DFT results

We ran HSE03 on the (110) surface of ordered Rb0.5K0.5Br0.5I0.5 in #123 (film 10.6 angstroms in thickness) and found that its electron affinity is 1.58 eV.
We ran DFT-LDA on a sheet of MgH4ZnO4 and found that its electron affinity is 1.62 eV.
When the (101) surface of cooperite (PtS) (film 18.1 angstroms in thickness) is calculated with r2SCAN meta-GGA, the electron affinity is 4.95 eV.
We ran DFT (PBE) on a sheet of Bi2Sb2Te5Se (remark: doubtful) and found that its electron affinity is 4.63 eV.
We ran HSE06 hybrid DFT on a film with its surfaces parallel to the (110) planes of ZnSe (about 8 Å thick, with oxygen in place of the outermost selenium) and found that its electron affinity is 4.37 eV.
We ran PBE0@PBE on the (001) surface of orthorhombic BaCl2 (film 18.7 angstroms in thickness) and found that its electron affinity is 0.84 eV.
When the (110) surface of zinc-blende GaN in F-43m (7.9 Å film) is calculated with PBEsol+D3(BJ), the electron affinity is 3.93 eV. Experiment gives GaN (wurtzite, P63mc) an electron affinity of 4.1 eV (298 K).
We ran DFT-LDA on the (100) surface of HfO2 in P42/nmc (19.5 Å film) and found that its electron affinity is 2.18 eV. Experimentally, HfO2 (phase not stated) has an electron affinity of 2.5 eV.
We ran HSE03 on the (11-20) surface of ZnInAlO4 in R3m (8.2 Å film) and found that its electron affinity is 3.96 eV.
We ran DFT (PBE) on the (001) surface of TiO2 in Pnma (4.5 Å film) and found that its electron affinity is 4.25 eV. Experiment gives TiO2 (phase not stated) an electron affinity of 4.1 eV.
We ran DFT (PBE) on the (11-20) surface of ordered Ga0.5Al0.5P in #156 (film 5.8 angstroms in thickness) and found that its electron affinity is 4.56 eV.
When the (110) surface of ordered Mg0.5Zn0.5O in #123 (film 10.5 angstroms in thickness) is calculated with HSE06@PBE, the electron affinity is 2.60 eV.
When the (110) surface of zinc-blende InP in #216 (film 4.2 angstroms in thickness) is calculated with HSE06@PBE, the electron affinity is 3.37 eV. In the lab, the (110) surface of InP (F-43m) shows an electron affinity of 4.4 eV ((110) face, derived from the photoelectric threshold).
We ran DFT (PBEsol) on the (110) surface of zinc-blende SnC (slab thickness 10.8 Å, H-passivated) and found that its electron affinity is 2.68 eV.
When the (0001) surface of Rh2O3 in R-3c (18.7 Å film) is calculated with DFT (PBE), the electron affinity is 4.48 eV.
We ran DFT (PBEsol) on the (11-20) surface of ordered Cd0.2Hg0.8S in #160 (film 6.2 angstroms in thickness) and found that its electron affinity is 4.58 eV.